Simulation summary

InGaN2 (indium gallium nitride) [P3m1]; HSE06@PBE; computed widest gap near the Fermi level: 1.162 eV; computed gap between filled and empty levels: 1.162 eV; vs experiment: In0.5Ga0.5N (alloy, wurtzite, P63mc): band gap = 1.75 eV (film, 295 K, optical absorption)